DFT results

According to HSE, Mo substituting for W in Sc2WRh9 (P4/mmm) (1 in 4) has an average DOS within approximately ±0.4 eV of the Fermi level of 0.567 states/eV per atom.

According to SG4, Au3In2Bi2 (001) (C2/m, monoclinic) (d_slab = 17.2 Å) (remark: doubtful: it includes the strain energy of another functional's geometry) has a specific surface energy of 0.3 J/m^2.

At the rVV10 level, Sr4Pd4Au4As4BiSb3 (I4mm) shows an average DOS within approximately ±0.4 eV of the Fermi level of 0.421 states/eV per atom.

At the r²SCAN+SOC level, Mg-site Cu in Mg2LaZn3 (P6/mmm, hexagonal) (site fraction 1/12) shows an average DOS within approximately ±0.4 eV of the Fermi level of 0.421 states/eV per atom.

At the GGA-PBEsol level, Ti-site Au in L12 TiPt3 (Pm-3m, cubic) (site fraction 1/8) (remark: doubtful) shows an average DOS within approximately ±0.4 eV of the Fermi level of 0.479 states/eV per atom.

According to GGA-PBEsol, Co3Ni2 (R-3m, rhombohedral) has an elastic stiffness c13 of 125.0 GPa, an elastic stiffness c33 of 459.2 GPa, an elastic stiffness c44 of 101.2 GPa, a maximum spin magnetic moment on a single atom of 1.669 μB, a Voigt-Reuss-Hill Poisson ratio ν_VRH of 0.286 and a longitudinal wave velocity of the polycrystalline aggregate of 6.477 km/s.

At the HSE level, monoclinic tungstia (P21/c, monoclinic) (remark: doubtful: it includes the strain energy of another functional's geometry) shows a formation energy of -2.1 eV atom⁻¹. Experimentally, WO3 (P21/c) has a formation enthalpy of -842.9 kJ/mol.

At the r²SCAN level, a neutral Al monovacancy (site 1 of 3) in Ru6Al5P (Immm, orthorhombic) (supercell size: 24 atoms, reference: pure elements) shows an energy of formation of 3.7 eV.